UOF4 (R3m): calculated and measured properties

Lattice constant c. Calculations give 5.793 Å with DFT (PBEsol). Experiment gives 5.658 Å (diffraction).

Lattice constant a. Calculations give 13.33 Å with DFT (PBEsol). In the lab it is 13.095 Å (diffraction).

Volume. Calculations give 15.59 Å³/atom with r2SCAN+rVV10 and 16.23 Å³/atom with DFT (r2SCAN). In the lab it is 15.56 Å³/atom (diffraction).